1. tetragonal AgSrSeF (space group P4/nmm, tetragonal): DD-RSH-CAM with spin-orbit coupling calculated bandgap 2.72 eV
2. tetragonal Pd<sub>5</sub>Na<sub>2</sub>SiI<sub>2</sub>Br<sub>2</sub> (space group I4/mmm, tetragonal): hybrid DFT (HSE06) calculated bandgap 0.00 eV
3. rhombohedral Zn<sub>3</sub>K<sub>14</sub>As<sub>6</sub>O (space group R-3, rhombohedral): hybrid DFT (HSE06) calculated bandgap 1.27 eV
4. monoclinic Bi<sub>4</sub>LaLiO<sub>12</sub> (space group P2<sub>1</sub>/m, monoclinic): hybrid DFT (HSE06) calculated bandgap 2.65 eV
5. Gd5IrTe4 (space group I4/m): r²SCAN+rVV10 calculated bandgap 0.00 eV
6. hexagonal ordered GaSe<sub>0.5</sub>S<sub>0.5</sub> (space group P6<sub>3</sub>mc, hexagonal), start: r²SCAN: GW (G0W0 from r²SCAN) calculated bandgap 2.55 eV
7. monoclinic TeO<sub>2</sub>F<sub>2</sub> (space group P2<sub>1</sub>/c, monoclinic): DFT (r2SCAN) calculated bandgap 2.96 eV
8. orthorhombic AlGa<sub>2</sub>N<sub>3</sub> (space group Imm2, orthorhombic): hybrid DFT (HSE06) calculated bandgap 3.81 eV [experiment: AlGa2N3 (alloy, P63mc): band gap 4.09 eV (film, photoluminescence peak)]
9. tetragonal Zn<sub>4</sub>GeTe<sub>5</sub> (space group I-4, tetragonal): hybrid DFT (HSE06) calculated bandgap 1.68 eV
10. PdSn2 (space group P4/mbm): DFT (r2SCAN) calculated bandgap 0.00 eV [experiment: PdSn2 (I41/acd): band gap 0 eV (a metal, no gap)]
11. tetragonal SnHg<sub>4</sub>Mg<sub>11</sub>Te<sub>16</sub> (space group I-42m, tetragonal), start: r²SCAN: GW (G0W0 from r²SCAN) calculated bandgap 1.27 eV
12. triclinic Sn<sub>5</sub>InHg<sub>5</sub>Cu<sub>12</sub>BSe<sub>18</sub>S<sub>6</sub> (space group P1, triclinic): r²SCANh calculated bandgap 0.43 eV